First-principles data

- CsAt (Pm-3m): r2SCAN unit-cell parameter a 4.721 Å, mass per unit volume 5.411 g/cc, average distance from each atom to its closest neighbor 4.088 Å, mean interatomic distance between cesium and its 8 nearest neighbouring atoms 4.088 Å
- TaPt2S3Se3 (P3m1), -1.6% uniaxial strain along [1-100]: r2SCAN+D3(BJ) unit-cell parameter a 3.524 Å, unit-cell edge length c 16.97 Å, mass per unit volume 8.141 g/cc, average distance from each atom to its closest neighbor 2.452 Å, minimum distance from Pt to its nearest neighbors 2.389 Å, largest Pt–ligand distance in the first coordination shell 2.473 Å
- AuSn2Sb (C2/m): r2SCAN unit-cell parameter a 7.296 Å, unit cell dimension b 4.193 Å, unit-cell edge length c 7.166 Å, mass per unit volume 8.952 g/cc, average distance from each atom to its closest neighbor 2.908 Å, mean interatomic distance between antimony and its 6 nearest neighbouring atoms 3.054 Å
- Sc2RuIr (Cmmm): r2SCAN unit-cell parameter a 6.398 Å, unit cell dimension b 6.399 Å, unit-cell edge length c 3.200 Å, mass per unit volume 9.713 g/cc, average distance from each atom to its closest neighbor 2.771 Å, mean interatomic distance between ruthenium and its 8 nearest neighbouring atoms 2.771 Å
- Mg2SSe (I-42d), biaxial ε∥ = -3%, (001) plane: r2SCAN unit-cell parameter a 5.624 Å, unit-cell edge length c 12.02 Å, mass per unit volume 2.788 g/cc, average distance from each atom to its closest neighbor 2.468 Å, minimum distance from Mg to its nearest neighbors 2.442 Å, largest Mg–ligand distance in the first coordination shell 2.545 Å
- VGa (Cmcm): r2SCAN unit-cell parameter a 2.693 Å, unit cell dimension b 10.04 Å, unit-cell edge length c 4.116 Å, mass per unit volume 7.200 g/cc, average distance from each atom to its closest neighbor 2.528 Å, minimum distance from V to its nearest neighbors 2.528 Å
- RuGe (Pm-3m): r2SCAN unit-cell parameter a 3.010 Å, mass per unit volume 10.57 g/cc, average distance from each atom to its closest neighbor 2.607 Å, mean interatomic distance between germanium and its 8 nearest neighbouring atoms 2.607 Å
- Te (Pm-3m), P = 1.5 GPa: PBEsol unit-cell parameter a 3.127 Å, mass per unit volume 6.927 g/cc, average distance from each atom to its closest neighbor 3.127 Å, minimum distance from Te to its nearest neighbors 3.127 Å, largest Te–ligand distance in the first coordination shell 3.127 Å, volume change -2.358 % [experimental value: Te (A8, P3121) at ambient pressure: density 6.23 g/cm³ (X-ray)]
- Hf2Ti2SSe7 (P3m1): r2SCAN+D3(BJ) unit-cell parameter a 3.639 Å, unit-cell edge length c 24.29 Å, mass per unit volume 6.187 g/cc, average distance from each atom to its closest neighbor 2.588 Å, minimum distance from S to its nearest neighbors 2.530 Å, largest S–ligand distance in the first coordination shell 2.530 Å
- MgPtPd2 (P4/mmm), biaxial ε∥ = -2%, (001) plane: r2SCAN unit-cell parameter a 3.873 Å, unit-cell edge length c 3.999 Å, mass per unit volume 11.97 g/cc, average distance from each atom to its closest neighbor 2.738 Å, minimum distance from Pt to its nearest neighbors 2.738 Å, largest Pt–ligand distance in the first coordination shell 2.783 Å
- RbNaCdTe2 (I-4m2): HSE06 unit-cell parameter a 4.771 Å, unit-cell edge length c 15.59 Å, mass per unit volume 4.455 g/cc, average distance from each atom to its closest neighbor 3.167 Å
- SnSiO4 (I-4): HSE06 unit-cell parameter a 5.315 Å, unit-cell edge length c 7.833 Å, mass per unit volume 3.164 g/cc, average distance from each atom to its closest neighbor 1.672 Å, minimum distance from O to its nearest neighbors 1.621 Å, largest O–ligand distance in the first coordination shell 1.621 Å
- HfSn3SSe7 (P3m1), biaxial ε∥ = +1.2%, (0001) plane: r2SCAN+D3(BJ) unit-cell parameter a 3.831 Å, unit-cell edge length c 24.55 Å, mass per unit volume 5.957 g/cc, average distance from each atom to its closest neighbor 2.691 Å, minimum distance from Hf to its nearest neighbors 2.685 Å, largest Hf–ligand distance in the first coordination shell 2.686 Å
- Zn6S2Se3Te (P3m1): r2SCAN unit-cell parameter a 3.990 Å, unit-cell edge length c 19.67 Å, mass per unit volume 5.027 g/cc, average distance from each atom to its closest neighbor 2.412 Å
- TiNbAu (P4/nmm), at 4 GPa: r2SCAN unit-cell parameter a 3.309 Å, unit-cell edge length c 9.220 Å, mass per unit volume 11.11 g/cc, average distance from each atom to its closest neighbor 2.743 Å, minimum distance from Nb to its nearest neighbors 2.780 Å, largest Nb–ligand distance in the first coordination shell 3.309 Å
- Zr3Ti3Te4 (Amm2), +2% uniaxial strain along [100]: r2SCAN+D3(BJ) unit-cell parameter a 5.208 Å, unit cell dimension b 5.090 Å, unit-cell edge length c 18.07 Å, mass per unit volume 6.433 g/cc, average distance from each atom to its closest neighbor 2.853 Å, minimum distance from Ti to its nearest neighbors 2.821 Å
- CrRh4CuGa2 (P4/mmm), P = 5 GPa: r2SCAN unit-cell parameter a 4.173 Å, unit-cell edge length c 5.963 Å, mass per unit volume 10.66 g/cc, average distance from each atom to its closest neighbor 2.564 Å, minimum distance from Cu to its nearest neighbors 2.566 Å, largest Cu–ligand distance in the first coordination shell 2.566 Å
- CsBiS2 (R3m): PBEsol unit-cell parameter a 4.131 Å, unit-cell edge length c 24.07 Å, mass per unit volume 5.686 g/cc, average distance from each atom to its closest neighbor 2.983 Å
- Ti2SSeTe2 (P3m1), -2.4% biaxial strain in the (0001) plane: r2SCAN+rVV10 unit-cell parameter a 3.530 Å, unit-cell edge length c 13.02 Å, mass per unit volume 5.461 g/cc, average distance from each atom to its closest neighbor 2.558 Å, minimum distance from S to its nearest neighbors 2.392 Å, largest S–ligand distance in the first coordination shell 2.392 Å
- Y3AlN (Pm-3m): r2SCAN unit-cell parameter a 4.769 Å, mass per unit volume 4.711 g/cc, average distance from each atom to its closest neighbor 2.582 Å, minimum distance from N to its nearest neighbors 2.384 Å, largest N–ligand distance in the first coordination shell 2.384 Å
- Ga2NAs (P3m1), +0.5% biaxial strain in the (11-20) plane: r2SCAN unit-cell parameter a 3.606 Å, unit-cell edge length c 11.95 Å, mass per unit volume 5.669 g/cc, average distance from each atom to its closest neighbor 2.114 Å, minimum distance from N to its nearest neighbors 1.943 Å, largest N–ligand distance in the first coordination shell 2.154 Å
- In4Se3S (Cm): r2SCAN+D3(BJ) unit-cell parameter a 16.91 Å, unit cell dimension b 3.985 Å, unit-cell edge length c 6.898 Å, mass per unit volume 5.253 g/cc, average distance from each atom to its closest neighbor 2.599 Å, angle between the a and c axes of the conventional cell 97.77 degrees
- SnSe2 (R-3m), P = 3 GPa: r2SCAN+rVV10 unit-cell parameter a 3.778 Å, unit-cell edge length c 17.92 Å, mass per unit volume 6.220 g/cc, average distance from each atom to its closest neighbor 2.688 Å, minimum distance from Se to its nearest neighbors 2.688 Å, largest Se–ligand distance in the first coordination shell 2.688 Å [experimental value: SnSe2 (trigonal, P-3m1) at ambient pressure: density 6.01 g/cm³]
- Zr3S5Te (P3m1), P = 6 GPa: r2SCAN+D3(BJ) unit-cell parameter a 3.616 Å, unit-cell edge length c 16.89 Å, mass per unit volume 4.874 g/cc, average distance from each atom to its closest neighbor 2.564 Å, minimum distance from S to its nearest neighbors 2.498 Å, largest S–ligand distance in the first coordination shell 2.546 Å
- Mg3ZnO4 (P-6m2), P = 6 GPa: r2SCAN unit-cell parameter a 3.432 Å, unit-cell edge length c 8.339 Å, mass per unit volume 3.949 g/cc, average distance from each atom to its closest neighbor 1.981 Å, minimum distance from Mg to its nearest neighbors 1.981 Å, largest Mg–ligand distance in the first coordination shell 2.088 Å
- Cu3Sn (P63/mmc): r2SCAN unit-cell parameter a 5.536 Å, unit-cell edge length c 4.240 Å, mass per unit volume 9.129 g/cc, average distance from each atom to its closest neighbor 2.610 Å [experimental value: Cu3Sn (orthorhombic Cu3Ti type, Pmmn): density 8.9 g/cm³]
- anti-NiAs-type NbN, under uniaxial strain of -1.5% in the [1-100] direction: r2SCAN unit-cell parameter a 2.940 Å, unit-cell edge length c 5.594 Å, mass per unit volume 8.395 g/cc, average distance from each atom to its closest neighbor 2.197 Å, minimum distance from N to its nearest neighbors 2.197 Å, largest N–ligand distance in the first coordination shell 2.211 Å [experimental value: unstrained NbN (δ', anti-NiAs type, P63/mmc): a = 2.968, c = 5.549 Å (298 K); unstrained NbN (δ, cubic, Fm-3m): density 8.3 g/cm³]
- Hg2GeSiAs4 (I-4): r2SCAN unit-cell parameter a 5.941 Å, unit-cell edge length c 11.21 Å, mass per unit volume 6.726 g/cc, average distance from each atom to its closest neighbor 2.452 Å, minimum distance from Ge to its nearest neighbors 2.454 Å, largest Ge–ligand distance in the first coordination shell 2.454 Å
- WTe3Se8 (R-3m), P = 4 GPa: r2SCAN+rVV10 unit-cell parameter a 7.747 Å, unit-cell edge length c 17.07 Å, mass per unit volume 6.728 g/cc, average distance from each atom to its closest neighbor 2.623 Å, minimum distance from Te to its nearest neighbors 2.771 Å, largest Te–ligand distance in the first coordination shell 2.774 Å
- AgZn2GaSe4 (I-42m), under uniaxial strain of +1.2% in the [110] direction: HSE06 unit-cell parameter a 5.887 Å, unit-cell edge length c 11.18 Å, mass per unit volume 5.353 g/cc, average distance from each atom to its closest neighbor 2.464 Å, minimum distance from Zn to its nearest neighbors 2.483 Å, largest Zn–ligand distance in the first coordination shell 2.491 Å [experimental value: unstrained AgZn2GaSe4 (I-42m): a = 5.724, c = 11.337 Å (polycrystal, powder X-ray diffraction)]
- Sn6Si3Ge (R3m), at 3 GPa: r2SCAN unit-cell parameter a 4.277 Å, unit-cell edge length c 52.47 Å, mass per unit volume 5.209 g/cc, average distance from each atom to its closest neighbor 2.553 Å, minimum distance from Si to its nearest neighbors 2.373 Å, largest Si–ligand distance in the first coordination shell 2.600 Å
- Ga5AlN6 (Cmmm), -1% biaxial strain in the (001) plane: r2SCAN unit-cell parameter a 4.147 Å, unit cell dimension b 12.45 Å, unit-cell edge length c 4.230 Å, mass per unit volume 6.987 g/cc, average distance from each atom to its closest neighbor 2.061 Å, minimum distance from Al to its nearest neighbors 2.031 Å